Compound  Symmetry  Case  Functional  Remark  Result  expt.
ordered Sc₀.₅In₀.₅N  R3m  at 10 GPa  LDA (VWN)  -  computed band gap 1.51 eV  -
rocksalt calcium sulphide  -  -  PBEsol  -  mean lattice thermal conductivity at 300 K 27.48 W/(m K); mean lattice thermal conductivity at 300 K with a single isotope of each element 29.54 W/(m K)  -
Al₂InAs₃  I4̄m2  -  PET-OMat-S+D3(BJ) (machine-learned potential)  -  mean lattice thermal conductivity at 300 K 19.92 W/(m K); lattice thermal conductivity across the c axis at 300 K 22.78 W/(m K); mean lattice thermal conductivity at 300 K with a single isotope of each element 19.94 W/(m K)  -
D022 niobium trialuminide  -  -  LDA  -  density of states within about 0.2 eV of the Fermi level 0.161 states/eV per atom; mean Fermi velocity 2.964 10⁵ m/s  -
Mo₂Ti₄CN  P3̄m1  -  SevenNet-0 (machine-learned potential)  doubtful: it relaxed to a cell whose proportions differ from the given one's by over 8%  elastic constant C44 41.11 GPa; Poisson's ratio (Hill average) 0.367; longitudinal speed of sound in a polycrystal 6.755 km/s; transverse speed of sound in a polycrystal 3.097 km/s; elastic Debye temperature 436.6 K  -
T2-Al₂MgC₂  -  -2% uniaxial strain parallel to [112̄0]  PBEsol  without LO-TO splitting  highest zone-center phonon 670 cm-1  -
zinc-blende ZnS  F-43m  +1% biaxial strain in the (001) plane  MACE-MPA-0 (machine-learned potential)  -  energy relative to the unstrained cell 0.948 meV/atom; mean in-plane stress, positive in tension 0.752 GPa  -
BN (boron nitride)  F4̄3m  +1% biaxial (001) strain at constant perpendicular cell length  LDA  -  computed smallest direct gap 8.511 eV  BN (hexagonal (layered), P63/mmc): smallest direct gap 6.42 eV (film, 300 K, photocurrent excitation spectroscopy)
quartz (silicon dioxide)  P3₁21  -  PBE0@PBE  -  computed smallest direct gap 8.745 eV  SiO2 (P42/mnm): optical gap 8.75 eV (single crystal, 290 K, optical absorption threshold)
alpha-hafnium  -  -  PBEsol  -  elastic Debye temperature 241.2 K  Debye temperature 252 K (hex)
ZnO (zinc(II) oxide)  -  -  PBE  -  electron effective mass 0.15 m_e  electron mass 0.3 m_e
cubic scandium mononitride  -  +2.25% (001) biaxial strain  PBEsol  -  volume 11.5 Å³/atom  unstrained ScN (Fm-3m): volume 10.94 Å³/atom (diffraction)
Mg₂Si (magnesium silicide)  Fm3̄m  uniaxially strained by -2.25% along [110], zero transverse strain  PBE  doubtful: so small a gap may close between the k-points  computed band gap 0.07 eV  unstrained Mg2Si (Fm-3m): band gap 0.77 eV (extrapolated to 0 K)
Al₂GaN₃  P3m1  -  PET-OMAD-S (machine-learned potential)  without LO-TO splitting  highest zone-center phonon 767 cm-1  -
MgSrSi  P6̄m2  -  PBEsol  -  density 2.877 g/cm³; mean distance to the nearest neighbour 2.902 Å; lattice constant a 4.540 Å; lattice constant c 4.526 Å; mean distance from the Mg site to its 3 nearest neighbours 2.621 Å  -
inverse perovskite Ca₃NTl  -  -  MS2  -  density of states within about 0.2 eV of the Fermi level 0.613 states/eV per atom  -